hexagonal sodium phosphide (P63/mmc)
functional: LDA
V/N: 22 Å³/atom
measured: volume = 23.32 Å³/atom (165 K, diffraction)

FrK2F3 (P-3m1)
functional: SG4
static relative permittivity: 9

Al2Ga2SbAs3 (Pmm2), +1.5% biaxial strain in the (001) plane
functional: GFN1-xTB (tight binding)
lowest zone-center optical phonon frequency (negative if imaginary): 20.56 cm⁻¹

CsPSO2 (Immm)
functional: PBEsol+D3(BJ)
remark: doubtful: it relaxed to a cell whose proportions differ from the given one's by over 8%
direction-averaged hole mass m_h (harmonic mean): 1.831 m_e
formation energy referenced to the Immm phases of CsPS3 and CsPO3: 75.25 meV/atom

Mg4Si3GeN8 (P1), -1.2% uniaxial strain along [010]
functional: r2SCAN
static relative permittivity: 8

FrRuCl4F2 (P-1)
functional: PBEsol
remark: not the ground state; doubtful
V/N: 26 Å³/atom

Hf4C3N (P4/mmm)
functional: MS0
V/N: 12 Å³/atom

magnesium telluride (P42/mnm), at 1 GPa
functional: r2SCAN
static relative permittivity: 7
measured: MgTe (β, wurtzite, P63mc) at ambient pressure: static permittivity = 6.1